Computed values

r²SCAN run on LiCdInI4 [Pnma, No. 62] finished: volume = 35.6 Å³/atom
r²SCAN run on L12 Fe3Ga finished: volume = 12.1 Å³/atom [observed: volume 12.67 Å³/atom (diffraction)]
r²SCAN+rVV10 run on RbTaW2Se6 [P-62m, No. 189] finished: volume = 26.0 Å³/atom
r²SCAN+U run on SrV5As4O17 [P4, No. 75] finished: volume = 14.1 Å³/atom
r²SCAN run on TiTaCN [P63mc, No. 186] finished: volume = 10.3 Å³/atom
r²SCAN+rVV10 run on MgSc2HfTe6 [Fdd2, No. 43] finished: volume = 29.8 Å³/atom
r²SCAN run on ε-Ag3Sn finished: volume = 18.8 Å³/atom [observed: volume 18.49 Å³/atom (diffraction)]
r²SCAN run on Ca16La7BeSb8O48 [P1, No. 1] finished: volume = 13.8 Å³/atom
r²SCAN+rVV10 run on CuNbMo2S6 [Pnma] finished: volume = 17.6 Å³/atom
r²SCAN+rVV10 run on LiAgF4 [Cmc21, No. 36] finished: volume = 11.9 Å³/atom
GGA-PBEsol run on Ti6Ni17Ge4Si3 [I4mm, No. 107] finished: volume = 11.9 Å³/atom
rev-vdW-DF2 run on Bi2Se3 [C2/c, No. 15] finished: volume = 30.3 Å³/atom [observed: Bi2Se3 (R-3m): volume 28.38 Å³/atom (diffraction)]
r²SCAN run on HfBeSi [P63/mmc, No. 194] finished: volume = 14.0 Å³/atom
r²SCAN+rVV10 run on Mg2Sc7InTiTe14Se2 [R3m, No. 160] finished: volume = 30.6 Å³/atom
r²SCAN+rVV10 run on ZrW2O8 [C2, No. 5] finished: volume = 12.7 Å³/atom [observed: ZrW2O8 (P213): volume 17.44 Å³/atom (diffraction)]
r²SCAN run on Mn2Co5Ir13 [P4/mmm] finished: volume = 13.3 Å³/atom
r²SCAN run on Li2VF6 [C2/m, No. 12] finished: volume = 10.7 Å³/atom
r²SCAN run on Sc9Pt27B [P63/mcm, No. 193], spin-restricted finished: volume = 15.6 Å³/atom
r²SCAN run on brannerite-type ZnV2O6 finished: volume = 11.1 Å³/atom [observed: ZnV2O6 (C2): volume 11.07 Å³/atom (diffraction)]
r²SCAN run on Hf3Zr2Hg4C4 [R-3m] finished: volume = 16.7 Å³/atom
HSEsol run on Cu16Cd8ThSi7Te32 [P-42m, No. 111] finished: volume = 27.8 Å³/atom
r²SCAN run on Y2C [P-3m1, No. 164] finished: volume = 23.5 Å³/atom [observed: Y2C (R-3m): volume 22.71 Å³/atom (diffraction)]
r²SCAN run on La4CuAl3O12 [R-3, No. 148] finished: volume = 11.1 Å³/atom
HSE run on La2TaO4(PO4) [P21] finished: volume = 13.8 Å³/atom
HSE run on MgZn(NH2)2F2 [P21] finished: volume = 12.2 Å³/atom
r²SCAN run on IrSiS [P21/c, No. 14] finished: volume = 15.9 Å³/atom
r²SCAN run on DyMn4Al8 [I4/mmm, No. 139] finished: volume = 15.4 Å³/atom
r²SCAN+rVV10 run on Nb3MoTe2 [P4mm, No. 99] finished: volume = 21.2 Å³/atom
r²SCAN run on Ta3V10S24 [Cm, No. 8] finished: volume = 18.8 Å³/atom
r²SCAN run on Mg3Zn16AlO(OH)20F19 [P1, No. 1] finished: volume = 8.8 Å³/atom
r²SCAN run on Cs2Zr10Se15 [P321, No. 150] finished: volume = 26.2 Å³/atom
r²SCAN+rVV10 run on MgIn2 [I4/mmm, No. 139] finished: volume = 23.5 Å³/atom